Computed values

compound & symmetry & system & functional & theoretical bandgap [eV] & measured \\
\hline
chalcopyrite-ordered GaAs₀.₅Sb₀.₅ & - & - & hybrid DFT (HSE06) & 1.0 & GaAs0.5Sb0.5 (alloy, F-43m): band gap 0.81 eV \\
BeCdHgTe3 & Cm & (010) surface, 8.7 Å film & hybrid DFT (HSE06) & 2.1 & - \\
orthorhombic RuTi₃ (010) surface & Cmcm & 17.7 Å film & DFT-PBEsol & 0.0 & - \\
tetragonal GeHfV (001) surface & P4/nmm & 21.6 Å film & hybrid DFT (HSE06) & 0.0 & - \\
trigonal IrLaO₆Sb (112̄0) surface & P312 & 10.6 Å film & HSEsol & 0.4 & - \\
monoclinic AlCd₁₁Fe₂ & Cm & - & WC & 0.0 & - \\
Pt5Al & C2/m & - & rev-vdW-DF2 & 0.0 & - \\
HgO & C2/c & - & r2SCAN+D3(BJ) & 1.4 & HgO (Pnma): band gap 1.9 eV (powder) \\
orthorhombic CuSSb (010) surface & Pnma & 7.9 Å film & PBEsol+D3(BJ) & 0.0 & - \\
tetragonal AlMn₂Si (110) surface & P4/mmm & 8.1 Å film & hybrid DFT (HSE06) & 0.0 & - \\
cubic Hf₃OZr & Pm3̄m & - & HSE12s & 0.0 & - \\
tetragonal Br₄Cs₅H (110) surface & I4/mmm & 10.7 Å film & HISS+SOC & 3.7 & - \\
trigonal BaSb₂Zn₂ (112̄0) surface & P3̄m1 & 6.8 Å film & DFT (r2SCAN) & 0.8 & - \\
Mn3CoFe6Ni6 & I4mm & - & HSE03 & 0.0 & - \\
ScNbO4 & C2/m & (110) surface, 11.1 Å film & DFT (r2SCAN) & 3.9 & ScNbO4 (P2/c): optical gap 4.8 eV (from a fit with excitons, not a Tauc plot, at room temperature, by diffuse reflectance, on a powder) \\
tetragonal Ca₄NSb₂ (100) surface & I4/mmm & 9.5 Å film & DFT (LDA) & 0.0 & - \\
orthorhombic AlPtSc & Pnma & - & HSE12s+SOC & 0.0 & - \\
orthorhombic IrNb₈ (001) surface & Fmmm & 13.7 Å film & DFT (r2SCAN) & 0.0 & - \\
PtTe2 & P63mc & - & SG4 & 0.0 & PtTe2 (1T monolayer, P-3m1): band gap 0.51 eV (monolayer, film, scanning tunneling spectroscopy) \\
CoCrAs2 & Pmn21 & (100) surface, 3.5 Å film & DFT (LDA) & 0.0 & - \\
rhombohedral Ag₃Mg₂Sc₂ (0001) surface & R3̄m & 14.2 Å film & HSE12s & 0.0 & - \\
orthorhombic AuLaS₂ (001) surface & Pmma & 17.3 Å film & HISS & 1.4 & - \\
Co₂IrW & - & (010) film, about 9 Å thick ({10-10} on the underlying hexagonal axes), with Rh for the outermost Ir & hybrid DFT (HSE06) & 0.0 & - \\
CaLaRh4In2 & P-6m2 & (11-20) surface, 4.5 Å film & DFT (r2SCAN) & 0.0 & - \\